Crystal	Space group	Case	experimental value	Theory	Remark	Result
magnesium tin nitride	R3m	with the lattice vectors of MgGeN$_{2}$	-	DFT-LDA	-	lowest optical-branch frequency at the BZ center (negative for an imaginary mode) 67.61 1/cm
TiW2NbC4	Pmm2	-	-	r²SCAN	-	calculated energy band gap 0.00 eV
tantala	Cmmm	[010] axis strained by +1.5%, remaining dimensions unchanged	-	GGA-PBEsol	-	mean NN distance 1.945 angstrom; shortest Ta nearest-neighbour distance 1.920 angstrom; longest center-to-vertex distance in the Ta coordination polyhedron 2.228 angstrom
F$_{7}$FeLi$_{2}$Ni	Imma	-	-	r²SCAN	-	net spin moment 0.27 Bohr magnetons per atom
GeO$_{6}$Ti$_{2}$	C222	-	-	SevenNet-l3i5 (machine-learned potential)	-	lowest optical-branch frequency at the BZ center (negative for an imaginary mode) -31.90 1/cm
Al$_{2}$Bi$_{3}$O$_{9}$Ti	P4/mmm	at a pressure of 12 GPa	-	GGA-PBEsol	-	volumetric strain -5.373 %
GeSi$_{3}$Ti$_{2}$V$_{2}$	Pm	uniaxial strain ∥ [010]: -1%	-	r²SCAN	-	a-axis length 4.913 angstrom; cell length b 3.604 angstrom; lattice parameter c 6.393 angstrom; mass density 5.201 g/cm^3; mean NN distance 2.452 angstrom; shortest Si nearest-neighbour distance 2.350 angstrom
Ca$_{2}$Mn$_{3}$O$_{7}$Y	Pmmm	-	-	PBE+U	-	formation energy per atom -2.61 eV/atom
HfN$_{4}$Nb$_{3}$	P$\bar{6}$m2	ε$_{biax}$ = -2.25% in the (10$\bar{1}$0) plane	-	GGA-PBEsol	-	lattice parameter c 10.75 angstrom; mass density 10.34 g/cm^3; mean NN distance 2.163 angstrom; shortest Hf nearest-neighbour distance 2.199 angstrom; longest center-to-vertex distance in the Hf coordination polyhedron 2.217 angstrom; out-of-plane strain normal to (10$\bar{1}$0) 1.441 %
Si$_{3}$SrZn	I4mm	with the lattice vectors of SrAuSi$_{3}$	-	GGA-PBE	-	lowest optical-branch frequency at the BZ center (negative for an imaginary mode) 105.2 1/cm
AsBrCaMn	Pmm2	-	-	GGA-PBEsol	not the ground state	net spin moment 1.22 Bohr magnetons per atom
NbGeSb	P4/nmm	+1.5% uniaxial strain along [110]	-	GGA-PBEsol	-	calculated energy band gap 0.00 eV
CsP$_{2}$Zr$_{2}$	I4/mmm	-	-	PET-OMat-S (machine-learned potential)	-	formation energy per atom -0.83 eV/atom
cubic barium tin oxide	-	ε$_{biax}$ = +2.4% in the (110) plane	-	rigid-ion Morse (force field)	-	total energy per atom referenced to zero strain 14.87 meV atom⁻¹; avg. in-plane stress (+ = tension) 6.814 GPa
BaKNbO$_{6}$Zr	F$\bar{4}$3m	-	-	r²SCAN	doubtful	directionally averaged hole effective mass (harmonic mean) 1.427 m0
CoCu$_{3}$Ti$_{2}$W$_{2}$	I4mm	-	-	MACE-MPA-0 (machine-learned potential)	-	formation energy per atom 0.05 eV/atom
CrPS4	-	sheet	-	GGA-PBE	-	IP 5.76 eV
trigonal AlGaIn2N4	No. 156	under an applied pressure of 3 GPa	-	HSE06@PBE	-	calculated energy band gap 1.63 eV
Hf2W2C3	R-3m	+0.5% uniaxial strain along [0001]	-	GGA-PBE	-	V/N 12.8 Å3/atom
TiGe	P63mc	on the lattice of SnGe	-	GGA-PBE	-	lowest optical-branch frequency at the BZ center (negative for an imaginary mode) 56.57 1/cm
Al$_{4}$FeHgSe$_{8}$	F$\bar{4}$3m	-	-	GGA-PBE	-	net spin moment 0.29 Bohr magnetons per atom
C$_{6}$Si$_{5}$V	P3m1	spin polarisation off	-	DFT-LDA	-	near-Fermi-level density of states (DOS, window half-width ≈ 0.4 eV) 0.184 states/eV per atom
MoN$_{2}$Zr	R$\bar{3}$m	-	-	PET-OMAD-S (machine-learned potential)	-	lowest optical-branch frequency at the BZ center (negative for an imaginary mode) 161.7 1/cm
F$_{6}$MgRb$_{2}$Zn	P4/mmm	ε$_{biax}$ = +0.75% in the (001) plane	-	PBE+U	-	calculated smallest direct gap 6.019 eV
wurtzite InP	P63mc	-2% biaxial strain in the (11-20) plane	unstrained InP (F-43m): volume = 25.27 Å³/atom (diffraction)	GGA-PBEsol	-	V/N 24.7 Å3/atom
Ge5Si9	C2	-0.8% biaxial strain in the (001) plane	-	r²SCAN	-	directionally averaged hole effective mass (harmonic mean) 0.187 m0; total energy per atom referenced to zero strain 1.641 meV atom⁻¹; avg. in-plane stress (+ = tension) -1.571 GPa
AsGa$_{5}$P$_{4}$	R3m	shear strain of +4.5% between the [0001] and [1$\bar{1}$00] directions	-	PET-OMAD-S (machine-learned potential)	-	total energy per atom referenced to zero strain 4.919 meV atom⁻¹; shear stress component 1.657 GPa
AlTaO4	Pbcn	+1.6% biaxial strain in the (010) plane	-	HSE	-	calculated smallest direct gap 5.065 eV
CaCd$_{2}$O$_{4}$Zn	Pm	Pm ordering, 46% unlike pairs	-	GGA-PBE	-	V/N 16.0 Å3/atom
C$_{3}$Sn	P$\bar{6}$m2	-	-	HSE	-	calculated energy band gap 0.00 eV
tungsten(VI) oxide	Pm$\bar{3}$m	uniaxial strain ∥ [111]: +1.2%	unstrained WO3 (P21/c): volume = 13.22 Å³/atom (diffraction)	GGA-PBEsol	-	V/N 13.8 Å3/atom
CoCu	P3m1	+1.5% biaxial strain in the (0001) plane, other dimensions held	-	MACE-MPA-0 (machine-learned potential)	-	total energy per atom referenced to zero strain 6.269 meV atom⁻¹; avg. in-plane stress (+ = tension) 5.605 GPa